{"formula": "MgCd5STe5", "sg": "P3m1", "case": "neutral Cd-on-Te antisite (site 1 of 5), 36-atom cell", "xc": "r2SCAN meta-GGA", "remark": "doubtful: the moment doesn't fit the electron count, so bands are partly filled on this k-mesh", "total magnetic moment per cell [Bohr magnetons]": 1.333, "max. atomic spin moment ms [Bohr magnetons]": 0.156}
{"formula": "ScAl4N5", "sg": "I-4m2", "experimental value": "Al0.8Sc0.2N (alloy, P63mc): band gap = 5.0 eV (film, absorption edge from spectroscopic ellipsometry)", "xc": "HSE06 hybrid DFT", "calculated largest eigenvalue gap in the neighborhood of the Fermi level [eV]": 3.812, "calculated electronic gap between occupied and empty levels [eV]": 3.812}